- LiPbIrH6 (space group F-43m): DFT (PBEsol) (remark: doubtful) hole effective mass (harmonic mean over directions) 1.808 m0
- CaFe2Al3 (space group P4/mmm), on the lattice of CaRu2Al3: TM magnetic moment per atom 0.60 μB/atom
- CaYCuAl (space group F-43m): PET-OMat-S (machine-learned potential) formation enthalpy -0.21 eV/atom
- La3ScS6 (space group P3m1): DFT (r2SCAN) hole effective mass (harmonic mean over directions) 0.623 m0
- Pt3TeSOSe3 (space group Cm): DFT (PBEsol) (remark: doubtful: it includes the strain energy of another functional's geometry) Pt3TeS2Se3–Pt3TeO2Se3 mixing energy (Cm endmembers as reference) 16.68 meV atom⁻¹
- In4Al2NAs5 (space group Pm): hybrid DFT (HSE06) formation enthalpy -0.28 eV/atom
- SrAg2GaIn (space group Imm2): hybrid DFT (HSE06) formation enthalpy -0.31 eV/atom
- ZrS (space group P4/nmm), -0.8% biaxial strain in the (110) plane: optB88-vdW electronic density of states near the Fermi level (within about 0.2 eV) 0.695 states/eV per atom, strain energy 2.338 meV atom⁻¹, avg. in-plane stress (+ = tension) -2.579 GPa
- MgYPd4 (space group F-43m): DFT-LDA calculated band-gap energy 0.00 eV
- SrHfNiAs2 (space group I-4m2): PET-OMat-S (machine-learned potential) average volume per atom 21.9 A^3/atom
- NaLiZnSnSe4 (space group Pc), on the lattice of NaLiZnGeSe4: DFT (r2SCAN) (remark: without LO-TO splitting) top zone-centre optical mode 365 1/cm
- CaCoOS (space group Cmc21), +1.5% shear strain between [010] and [100]: HISS magnetic moment per atom 0.00 μB/atom
- HfSn2S3Se3 (space group R3): HSE06+D3(BJ) calculated band-gap energy 1.15 eV
- ordered Sn0.1Ge0.9 (space group I-4m2): DFT (PBEsol) electronic density of states near the Fermi level (within about 0.2 eV) 0.042 states/eV per atom, Hill-averaged shear modulus GH 41.33 GPa, VRH Young's modulus 101.8 GPa, elastic stiffness coefficient c11 121.5 GPa, elastic stiffness coefficient c12 26.10 GPa, elastic stiffness coefficient c13 42.47 GPa
- Sr2Cu2CoO2S2 (space group I4/mmm): MACE-MPA-0 (machine-learned potential) (remark: doubtful: it relaxed to a cell whose proportions differ from the given one's by over 8%) lowest zone-center optical phonon frequency (negative if imaginary) 57.92 1/cm
- PbCl4 (space group C2/c): LDA+SOC lowest zone-center optical phonon frequency (negative if imaginary) 30.20 1/cm
- SrPbCu2O2Te2 (space group P3m1): optB88-vdW formation enthalpy -1.05 eV/atom
- MnP-type PdSi, -3% biaxial strain in the (001) plane: optB88-vdW average volume per atom 15.0 A^3/atom [measured: unstrained PdSi (Pnma): volume 14.51 Å³/atom (diffraction)]
- ordered Ba0.5Ca0.5AgAs0.5P0.5 (space group C2/m): MACE-MPA-0 (machine-learned potential) formation enthalpy -0.75 eV/atom
- Rb2AgNbO4 (space group I-42m), on the lattice of Rb2KNbO4: sX-LDA calculated band-gap energy 3.21 eV
- Ga4P2AsSb (space group Pmm2): HISS CBM effective mass 0.17 m0
- WCo3In2 (space group P4/mmm): DFT (PBEsol) formation enthalpy 0.12 eV/atom
- SrCa2TeO6 (space group R-3): GW (G0W0@HSE06) calculated direct band gap 6.881 eV
- TiRhPtAu (space group Pmmm): DFT (PBEsol) Fermi-surface average of vF 2.545 10⁵ m/s, Hill-averaged shear modulus GH 113.2 GPa, VRH Young's modulus 293.1 GPa, ν (Hill average) 0.295, longitudinal acoustic velocity (polycrystalline average) 5.071 km/s, shear sound speed (polycrystalline) 2.736 km/s